First-principles data

| Compound | Space group | Case | experiment | Theory | Remark | Mean electron mass [m_e] |
|---|---|---|---|---|---|---|
| AgZnGaS3 | Cm | -1% biaxial strain in the (001) plane | - | PBEsol | - | 0.14 |
| AlAsSiS | P3m1 | +1% biaxial strain in the (0001) plane, other dimensions held | - | optB88-vdW | - | 0.58 |
| La2NiHgO6 | R-3 | - | - | r2SCAN | - | 2.04 |
| bismuthinite (Bi2S3) | - | +3% biaxial strain in the (100) plane, other dimensions held | Bi2S3 (Pnma): electron mass 0.76 m_e (polycrystal, 3.4e+19 carriers per cm³, 295 K) | r2SCAN+D3(BJ) | - | 0.41 |
| C5FeO5 | C2/c | - | - | LDA+U | - | 3.88 |
| FeNb2S6 | Cm | - | - | vdW-DF-C09 | doubtful | 0.53 |
| ordered Mg0.375Hg0.625S | R3m | - | - | r2SCAN | - | 0.10 |
| Rb2AgLuF6 | Fm-3m | - | - | r2SCAN | - | 0.52 |
| Cs2InBiI6 | R-3 | - | - | TASK | - | 0.23 |
| LaLuAl2O6 | R32 | - | - | r2SCAN | - | 1.48 |
| B8N2AsP3Sb2 | C2 | - | - | r2SCAN | - | 0.30 |
| MgZn3Hg2S2Se4 | Cm | - | - | PBEsol | - | 0.07 |
| ordered In0.5Ga0.5S0.25Se0.75 | Pm | -3.6% biaxial strain in the (001) plane | - | HSE06+D3 | - | 0.28 |
| Ca2NbN3 | C2/c | -2% biaxial strain in the (010) plane | - | r2SCAN | - | 0.95 |
| RbSbF4 | C2 | - | - | PBEsol | - | 1.53 |
| ordered GaSe0.75S0.25 | P63mc | at 1.5 GPa | - | rev-vdW-DF2 | - | 0.12 |
| K2MnCl4Br2 | I4/mmm | +2.4% uniaxial strain along [001], other dimensions held | - | PBEsol | - | 0.70 |
| ordered BiIn0.5Ga0.5CO | P3m1 | - | - | r2SCAN | doubtful | 0.22 |
| Pb3Cd2Se5 | R-3m | - | - | LAK | - | 0.21 |
| ZnSiO3 | R3c | - | - | PBEsol | - | 0.32 |
| SnZnS2 | P63mc | on the lattice of SnZnSe2 | - | rev-vdW-DF2 | - | 0.45 |
| CdSnZn2O4 | Pmm2 | - | - | LMBJ | - | 0.47 |
| SbNSe | P21/c | -1% biaxial strain in the (001) plane | - | r2SCAN+D3(BJ) | doubtful | 0.68 |
| C4H4TlI3N2 | P-1 | - | - | N12 | doubtful | 2.23 |
| MnZrO3 | R3c | - | - | PBEsol | doubtful | 1.89 |
| BeHg3S4 | P-43m | at 1 GPa | - | LDA | - | 0.08 |
| MgZn2Se2Te | P3m1 | - | - | TASK | - | 0.19 |
| C2H5F6N2Sb | P21/c | - | - | r2SCAN+D4 | - | 1.21 |
| ordered Cd0.2Hg0.4Zn0.4S | C2221 | on the lattice of MgHg2Zn2S5 | - | r2SCAN | - | 0.12 |
| ZnP2 | Pna21 | at 20 GPa | - | r2SCAN | - | 0.43 |
| Rb2CsNbO4 | I-42m | - | - | HSE06 | - | 0.53 |
| ordered Sr0.2Ca0.8O | C2/m | - | - | PBEsol | doubtful | 0.54 |